- GaZnAsTe [Pmn21]: r2SCAN with spin-orbit coupling CBM spin splitting (r2SCAN) 0.000 meV, CBM Rashba splitting parameter calculated with r²SCAN 0.05 eV Å, single-axis share of the spin texture at the conduction band minimum in r²SCAN 52 %, overall proportion of CBM spin polarization along one axis from r2SCAN 52 %, valley splitting at the valence band maximum (r2SCAN) 0.000 meV
- Bi3LiO6 [R-3]: r2SCAN+D4 mean atomic volume 13.8 A^3/atom
- FeSm3O6 [Cmc21]: r2SCAN+U E_form -3.32 eV/atom
- Be2LiNaN2 [I4/mcm]: HSE mean atomic volume 9.7 A^3/atom
- SrSnN2 [R-3m]: r²SCAN ε_elec from r2SCAN 7.06
- SnHf3 [Pm-3m]: r²SCAN crystal density 12.61 g/cc, signed distance to the hull of all other phases (positive above) 23 meV atom⁻¹, cohesive energy 5.85 eV/atom, Fermi-level density of states 0.63 per eV per atom
- LiZrIrSn [F-43m]: HSE calculated minimum vertical gap between the valence and conduction bands 2.63 eV
- Li2MnCl4 [C2/m]: r²SCAN mean atomic volume 20.3 A^3/atom
- GaSr6N5 [P63/mcm]: HSE mean atomic volume 20.8 A^3/atom; vs expt.: volume 20.85 Å³/atom (173 K, diffraction)
- Co2CaO4 [P-6]: r2SCAN+U magnetic moment 0.00 μB/atom
- Co2ZnSe4 [P-3m1]: r²SCAN E_form -0.33 eV/atom
- Ge2MoCl7 [P3]: r2SCAN+D4 highest magnetic moment on any atom 1.71 μ_B, μ0M 0.00 T, energy of the lowest non-ferromagnetic order relative to the ferromagnetic state -111 meV per magnetic atom